First-principles data

CaSnO3 (Cmcm), (001) surface, ending in O over Sn, from the bulk band edges
functional: r²SCAN
ionization energy: 7.72 eV
measured: CaSnO3 (Pnma): ionisation energy 8.305 eV (film, 12 nm, in situ UPS)

Tl2Se3 (0 0 1) surface (C2/c, No. 15), terminated by Se over Se and Tl, from the bulk band edges
functional: HSE06
ionization energy: 5.15 eV

ZnSe (F-43m, No. 216), vacancy-mediated chlorine diffusion on the selenium sublattice, zinc-blende, +3 charge state
functional: r²SCAN
remark: The guest and the vacancy have formal charges of one sign, so they may repel, and be kept together only by the definition
E_mig for 3D diffusion: 1.48 eV
energy of the highest saddle point for an impurity jump: 0.66 eV

TiNiSi-type MnCoSi, dilute boron substituting for silicon
functional: r²SCAN
ΔH_sol at saturation: 0.95 eV
relaxation volume ΔV_rel: -7.9 Å³ per solute atom
impurity moment μ_imp: -0.2 μB

RbDyS2 (R-3m, No. 166), dysprosium vacancy
functional: r²SCAN+rVV10 with HSE06 band edges
remark: further charges may be stable; 4f levels left out
(+3/+1) CTL above the VBM: 0.39 eV
(+3/+1) CTL below the CBM: 2.80 eV
(-2/-3) CTL above the VBM: 1.60 eV
(-2/-3) CTL below the CBM: 1.60 eV

Na2CaP2S6·8H2O (C2/c), F on O's site, site 8f at 0.01 0.04 0.65
functional: r²SCAN+rVV10 with HSE06 band edges
zero-phonon transition energy for hole capture by the q = 0 defect: 2.62 eV
Franck–Condon relaxation energy on hole trapping by the 0 charge state: 1.38 eV
average vibrational quantum for hole capture by a center of charge 0: 55 meV
lower bound on the Huang–Rhys factor S for hole capture in charge state 0: 25.1
classical barrier height Eb for nonradiative h⁺ capture at q = 0: 0.28 eV
peak photon energy emitted if hole capture by the 0 charge state is radiative: 1.23 eV

CaTi2O4-type MgAl2O4, beryllium substituting for aluminum
functional: r²SCAN with HSE06 band edges
remark: further charges may be stable
300 K emission peak width (FWHM) for capture of a CBM electron by the 0 charge state: 0.86 eV

Zr3Ga2 (P4/mbm), (100) surface, ending in Zr over Ga and, on the other side, ending in Ga over Zr
functional: r²SCAN
averaged surface energy E_surf: 1.91 J m⁻²
mean tensile surface stress τ (in-plane average): 1.2 N/m

Ba2Ca2Bi2O (1 0 0) surface (I4/mmm, No. 139), terminated by Ba2Ca2Bi2O over Ba2Ca2Bi2O
functional: r²SCAN+rVV10
surface energy γ: 1.01 J m⁻²

SrVN2 (0 0 1) surface (P21/c, No. 14), terminated by Sr over N, from the bulk band edges
functional: r²SCAN
conduction band minimum below the vacuum level: 2.16 eV

HfS3 (Cmcm, No. 63), bromine substituting for sulfur, Wyck. 4c, x/a = 0, y/b = 0.72, z/c = 0.25
functional: r²SCAN+rVV10 with HSE06 band edges
(+1/-1) CTL above the VBM: 1.28 eV
(+1/-1) CTL below the CBM: 0.51 eV
(-1/-3) CTL above the VBM: 1.76 eV
(-1/-3) CTL below the CBM: 0.03 eV

Ba6Ru3O14 (10-10) surface (P3, No. 143), terminated by O over O and BaO
functional: r²SCAN
work function Φ: 3.12 eV

BaBi2B4O10 (P21/c, No. 14), boron vacancy, 4e site (0.2, 0.13, 0.66)
functional: r²SCAN with HSE06 band edges
remark: further charges may be stable
(+3/+2) CTL above the VBM: 0.23 eV
(+3/+2) CTL below the CBM: 4.47 eV
(+2/+1) CTL above the VBM: 0.61 eV
(+2/+1) CTL below the CBM: 4.09 eV
(+1/-1) CTL above the VBM: 1.13 eV
(+1/-1) CTL below the CBM: 3.57 eV

Mg2NiO3 (0 1 0) surface (Immm, No. 71), terminated by Mg2NiO3 over Mg2NiO3, from the bulk band edges
functional: HSE06
conduction band minimum below the vacuum level: 0.41 eV

PN2H (1 0 0) surface (P212121, No. 19), terminated by H (out of NH) over N, N (out of NH) and P
functional: r²SCAN
lowest empty surface level below the bottom of the conduction band: 2.56 eV
direction-averaged surface stress (tensile positive): -0.2 N/m

Sr2TaN3 (C2/c, No. 15), native nitrogen interstitial
functional: HSE06
remark: further charges may be stable
(+3/+1) CTL above the VBM: 0.31 eV
(+3/+1) CTL below the CBM: 3.20 eV
(+1/0) CTL above the VBM: 0.98 eV
(+1/0) CTL below the CBM: 2.53 eV
(0/-1) CTL above the VBM: 2.25 eV
(0/-1) CTL below the CBM: 1.27 eV

(V0.625Al0.375)2O3 (C2/c, No. 15), random solid solution
functional: r²SCAN+U
average sphere-integrated spin moment magnitude per V atom: 1.46 μB

hexagonal CsCdBr3, native cadmium interstitial
functional: HSE06
remark: further charges may be stable
(+2/+1) CTL above the VBM: 2.39 eV
(+2/+1) CTL below the CBM: 1.73 eV
(+1/0) CTL above the VBM: 2.64 eV
(+1/0) CTL below the CBM: 1.48 eV

NdZnSn (P63/mmc), (10-14) surface, ending in Zn over Sn
functional: r²SCAN
direction-averaged surface stress (tensile positive): 1.0 N/m

Ba2InO3F (P4/nmm, No. 129), samarium substituting for indium
functional: r²SCAN with HSE06 band edges
remark: 4f levels left out
(+1/0) CTL above the VBM: 0.20 eV
(+1/0) CTL below the CBM: 3.42 eV

SrAgBiSe3 (0 0 1) surface (P21/m, No. 11), terminated by Se over BiSe
functional: r²SCAN+rVV10
direction-averaged surface stress (tensile positive): 1.4 N/m

rhombohedral Bi2Te3, bismuth vacancy hopping, ion charge: 3, path: the easiest that leads in all three directions
functional: r²SCAN+rVV10 on a learned potential's paths
energy barrier for 3D migration: 1.80 eV

ZrNF (1 0 0) surface (P21/c, No. 14), terminated by F over Zr, from the bulk band edges
functional: HSE06
conduction band minimum below the vacuum level: 2.99 eV

InGaZnO4 (P2/m, No. 10), fluorine interstitial defect paired with nitrogen substituting for oxygen, ordered alloy
functional: HSE06
remark: N_O–F_i(+2) can rearrange into a lower defect; N_O–F_i can rearrange into a lower defect
μ_spin(q = +2): 0 μB

VRuAs (F-43m, No. 216), hydrogen interstitial defect, under the most favorable growth conditions for the defect
functional: r²SCAN with HSE06 band edges
remark: further charges may be stable
energy of formation for net charge +1 with the electron chemical potential at the VBM: 0.95 eV
energy of formation for net charge -1 with the electron chemical potential at the VBM: 3.23 eV

La3AgSiSe7 (P63), La on Ag's site, in the growth that favours it most
functional: r²SCAN with HSE06 band edges
remark: further charges may be stable
energy of formation for net charge +2 with the electron chemical potential at the VBM: -0.53 eV

Ba4ZrN4 (-1 1 3) surface (P-1, No. 2), terminated by N (out of Ba2ZrN2) over Ba (out of BaN), N (out of BaN), Ba2ZrN (out of Ba2ZrN2) and BaN
functional: r²SCAN
outward relaxation of surface N atoms relative to the slab center: -0.57 Å

NaCu(SO4)F (1 0 0) surface (C2/c, No. 15), terminated by O over O and NaCuSF, from the bulk band edges
functional: r²SCAN
conduction band minimum below the vacuum level: 5.64 eV

CaYAuSe3 (P21/m, No. 11), yttrium vacancy, under the most favorable growth conditions for the defect
functional: r²SCAN with HSE06 band edges
remark: further charges may be stable
energy of formation for net charge -2 with the electron chemical potential at the VBM: 1.86 eV
energy of formation for net charge -3 with the electron chemical potential at the VBM: 2.27 eV

Ca2ZnN2 (1 1 0) surface (I4/mmm, No. 139), terminated by Ca2ZnN2 over Ca2ZnN2
functional: r²SCAN
outward relaxation of surface Ca atoms relative to the slab center: -0.05 Å
outward relaxation of surface Zn atoms relative to the slab center: 0.07 Å
outward relaxation of surface N atoms relative to the slab center: -0.05 Å

Cu2SiTe3 (Cc, No. 9), tellurium vacancy, 4a site, fractional coordinates 0.39, 0.42, 0.13, growth limit where the defect forms most readily
functional: r²SCAN+rVV10 with HSE06 band edges
remark: further charges may be stable
energy of formation for net charge 0 with the electron chemical potential at the VBM: 2.04 eV

Sr2Ca(BO3)2 (0 0 1) surface (C2/m, No. 12), terminated by Sr over 2 O, from the bulk band edges
functional: r²SCAN
conduction band minimum below the vacuum level: 0.19 eV